[MACE-MPA-0 (machine-learned potential)] In3GaSbP3 in R3m: longitudinal speed of sound in a polycrystal = 4.447 km/s, transverse speed of sound in a polycrystal = 2.333 km/s, elastic Debye temperature = 257.9 K
[DFT-PBEsol] FeSb2(010) in Pnnm, 12.9 Å film (remark: doubtful): surface energy = 1.27 J/m2
[PW91] HfSnS4 in Imma: calculated widest gap near the Fermi level = 0.292 eV, calculated gap between filled and empty levels = 0.292 eV
[DFT (LDA)] W3MoSe4Te4 in P3m1, Br_Se (site 3 of 4), 1 in 12 (remark: doubtful: it includes the strain energy of another functional's geometry): substitution energy = 0.81 eV
[DFT-PBEsol] AlBiO3(11-20) in R-3, 5.0 Å film: electron affinity = 3.18 eV
[HSE06+D3(BJ)] B1 AlN(001), 10.1 Å film: calculated smallest direct gap = 4.342 eV; vs experiment: AlN (F-43m): smallest direct gap 5.93 eV (film, spectroscopic ellipsometry)
[DFT-PBE] PtCuS2 in P4/mmm: calculated band gap = 0.00 eV
[optB88-vdW] ZrSnS4 in P2/m: lowest optical phonon at the zone centre (negative if imaginary) = 37.63 cm⁻¹
[DFT-PBE] VNi2, (001)-oriented film, about 8 Å thick, with Pt for the outermost Ni: density of states within about 0.2 eV of the Fermi level = 1.066 states/eV per atom
[DFT-PBE] orthorhombic MgGeN2(100), 11.0 Å film: ionization energy = 4.81 eV
[RPBE] Hf3Zr4C2N5 in I4mm, O substituting for N (next to 1 Hf and 5 Zr), 20% O: density of states within about 0.4 eV of the Fermi level = 0.297 states/eV per atom
[DFT-PBE] RbBa2PCl2(11-20) in P-6m2, 4.5 Å film (remark: doubtful: it includes the strain energy of another functional's geometry): surface energy = 0.33 J/m2
[MACE-MPA-0+D3(BJ) (machine-learned potential)] Al4As3PO16 in I-4: energy of formation = -2.31 eV/atom
[DFT-PBE] Li3InGa in R3m: density of states within about 0.2 eV of the Fermi level = 0.198 states/eV per atom
[LDA (VWN)] A15 Nb3Sn in Pm-3n, As substituting for Sn, 25% As (remark: doubtful): density of states within about 0.4 eV of the Fermi level = 0.905 states/eV per atom
[HSE03] cubic SrTiO3 in Pm-3m: calculated widest gap near the Fermi level = 3.175 eV, calculated gap between filled and empty levels = 3.175 eV; vs experiment: band gap 3.1 eV (powder, diffuse reflectance)
[DFT-PBEsol] TaNbC, (11-20) film, about 9 Å thick, with Hf for the outermost Ta: density of states within about 0.2 eV of the Fermi level = 0.539 states/eV per atom
[DFT-PBE] SnGeSeTe(11-20) in R3m, 19.1 Å film: electron affinity = 4.12 eV
[DFT (r2SCAN)] TaB(001) in Cmcm, 7.9 Å film: density of states within about 0.2 eV of the Fermi level = 0.218 states/eV per atom
[DFT (r2SCAN)] Li3Mg2(110) in C2/m, 9.1 Å film: work function = 3.22 eV
[DFT-PBE] monoclinic Ga2O3(100), 6.1 Å film: surface energy = 0.42 J/m2
[DFT (r2SCAN)] BaGa4Se7 in Pc, Va_Ga× (site 1 of 4), 24-atom cell: mean outward shift of the defect site's first shell of neighbours = -0.320 Å, largest shift of a host atom = 0.884 Å
[DFT-PBE] low cristobalite (SiO2), (001) slab, 7.1 Å film: ionization energy = 8.14 eV; vs experiment: SiO2 (amorphous): ionisation energy 9.4 eV
[DFT-PBEsol] anatase HfO2 in I41/amd: highest zone-centre vibration of the computed cell = 807.1 cm⁻¹
[PBE+D3(BJ)] PtS2 in P-3m1: lattice constant a = 3.579 Å, lattice constant c = 4.675 Å, density = 8.302 g/cm³, mean distance to the nearest neighbour = 2.392 Å, mean spacing of the layers = 4.675 Å; vs experiment: a = 3.54, c = 5.02 Å (CdI2 type (C6)), density 7.66 g/cm³ (hexagonal, powder)
[MACE-MPA-0 (machine-learned potential)] Sn2CSi9 in P3: shear modulus (Hill average) = 30.51 GPa, Young's modulus (Hill average) = 78.43 GPa, elastic constant C11 = 103.9 GPa, elastic constant C12 = 45.45 GPa, elastic constant C13 = 30.82 GPa, elastic constant C33 = 126.3 GPa
[RPBE] Si-II(001), 7.2 Å film (remark: doubtful): density of states within about 0.2 eV of the Fermi level = 0.392 states/eV per atom
[DFT-PBE] Ti2NbN3(001) in I4/mmm, 19.2 Å film: work function = 3.25 eV
[HSE06@PBE] MgZnGa4O8 in F-43m: calculated widest gap near the Fermi level = 4.616 eV, calculated gap between filled and empty levels = 4.616 eV; vs experiment: Zn0.5Mg0.5Ga2O4 (alloy, spinel, Fd-3m): optical gap 4.75 eV (single crystal, optical absorption)
[DFT (LDA)] WMoSSe3 in P3m1, I substituting for Se (site 2 of 3), 1 in 12 (remark: doubtful: it includes the strain energy of another functional's geometry): substitution energy = 1.65 eV
[DFT-PBEsol] TaNbN2(100) in Imm2, 5.9 Å film: mean distance to the nearest neighbour = 2.100 Å, distance between the film's outermost nuclei = 4.230 Å, shortest distance between two atoms = 2.037 Å
[DFT-PBE] bcc Au(001), 11.6 Å film: mean distance to the nearest neighbour = 2.846 Å, distance between the film's outermost nuclei = 9.820 Å, shortest distance between two atoms = 2.826 Å